DFT results

r2SCAN+D3(BJ) predicts that Al3B3N4As2 [P3m1, #156] (P = 3 GPa) has an atomic volume of 12.1 Å³ per atom. AM05 predicts that La2YAl3O9 [P-3m1] (+0.8% uniaxial strain along [11-20]) has an electron effective mass m* of 0.51 m_0. r2SCAN meta-GGA gives a 2D form of ordered SnS1.5Se0.5 (remark: doubtful) a conduction band minimum below the vacuum level of 5.39 eV. HSEsol predicts that HfSn3O8 [P2] (on the lattice of HfTi3O8) has a computed band-gap energy of 4.71 eV. PW91 gives 3C-silicon carbide [F-43m, #216] (remark: doubtful: it includes the strain energy of another functional's geometry) a relative energy E_rel (reference: R3m structure) of 0.35 meV per atom. DFT (PBEsol) gives SnWO5 [Pm, #6] (remark: doubtful) an electron effective mass m* of 0.46 m_0. DFT (PBEsol) gives hcp Mg [P63/mmc] (-1.5% biaxial strain in the (10-10) plane) (remark: without LO-TO splitting) a maximum zone-center phonon frequency (no LO-TO splitting) of 276 cm-1. When unstrained Mg (hcp, P63/mmc) is measured, the highest zone-centre phonon is 7.23 THz (290 K, Γ3+ mode, from force-constant fit to measured phonon data). AM05 gives δ-niobium nitride (P = 9 GPa) an atomic volume of 10.3 Å³ per atom. Experiment gives NbN (Fm-3m) at ambient pressure a volume of 10.57 Å³/atom (diffraction). MACE-MPA-0 (machine-learned potential) predicts that Na2ReMoO6 [R-3, #148] has a VRH shear modulus G of 42.93 GPa, a Young's modulus E in the Hill approximation of 114.8 GPa, a C11 of 202.6 GPa, a C12 of 77.14 GPa, a C13 of 83.09 GPa and a C33 of 164.9 GPa. MACE-MPA-0 (machine-learned potential) gives InGaSb2 [P3m1] a lowest optical phonon frequency at Γ (imaginary shown as negative) of 24.10 cm-1. PET-OMAD-S (machine-learned potential) predicts that TiNbO4 [Cmmm, #65] (-3% (100) biaxial strain) has an energy difference ΔE with respect to the unstrained lattice of 37.72 meV per atom and a mean in-plane normal stress in the tension-positive convention of -19.71 GPa. DFT (PBE) gives Sc2AlN3 [P-3m1] a computed band-gap energy of 0.39 eV.